With GGA-PBEsol, we obtain for rhombohedral TlGa₃AlAs₅ (R3m) a volume of 24.2 Å³ per atom. With r²SCAN, we obtain for monoclinic MgTiO₃ (C2/m) a volume of 11.5 Å³ per atom. As measured, MgTiO3 (R-3) has a volume of 10.25 Å³/atom (diffraction).